Calculated properties

ThCoC2 [Amm2]
functional: r2SCAN
volume: 13 Å³/atom

CaAcI5 [P2/m]
functional: r²SCAN+rVV10
volume: 44 Å³/atom

rock-salt strontium oxide
functional: r²SCAN+rVV10
volume: 17 Å³/atom
experimental value: volume = 17.01 Å³/atom (diffraction)

ThCu2As2 [P-3m1]
functional: r²SCAN+rVV10
volume: 20 Å³/atom

Ni6Si2B [P-62m]
functional: r2SCAN
volume: 10 Å³/atom
experimental value: volume = 10.38 Å³/atom (diffraction)

Sr2Br3Cl [Pn-3m]
functional: r²SCAN+rVV10
volume: 32 Å³/atom

sodium hexachlorohafnate [C2/m]
functional: r²SCAN+rVV10
volume: 25 Å³/atom

ThPd3Al2 [P6/mmm]
functional: r2SCAN
volume: 18 Å³/atom

niobium phosphide [I4_1md]
functional: r2SCAN
volume: 16 Å³/atom

Tl2AlTeI3 [P-1]
functional: r²SCAN+rVV10
volume: 40 Å³/atom

ThZr3Bi [I4/mmm]
functional: r²SCAN+rVV10
volume: 26 Å³/atom

LaZrBi [I4/mmm]
functional: PBEsol
volume: 28 Å³/atom

Mo2O5Cl2 [P-1]
functional: r²SCAN+D4
volume: 17 Å³/atom

CaTaAs2F13 [P1]
functional: r2SCAN
volume: 17 Å³/atom

Ba2AuGe [Pmma]
functional: PBE
volume: 34 Å³/atom

monoclinic gallium(III) sulfide [Cc]
functional: r²SCAN+rVV10
volume: 21 Å³/atom
experimental value: volume = 21.34 Å³/atom (294 K, diffraction)

RaTaAsO5 [Pnma]
functional: r2SCAN
volume: 17 Å³/atom

HoRh2Ge2 [I4/mmm]
functional: r2SCAN
volume: 17 Å³/atom

rhombohedral BTO [R3m]
functional: r2SCAN
volume: 13 Å³/atom
experimental value: volume = 12.85 Å³/atom (diffraction)

Bi3O3SBr [Pmn2_1]
functional: r²SCAN+D4
volume: 19 Å³/atom

Ba2H2Te [I4/mmm]
functional: r2SCAN
volume: 27 Å³/atom

half-Heusler VNiSb
functional: r2SCAN
volume: 17 Å³/atom

CuAlGeSe4 [I-4]
functional: r²SCAN+rVV10
volume: 23 Å³/atom

Ac2Pd2Hg [Pmmn]
functional: r²SCAN+rVV10
volume: 27 Å³/atom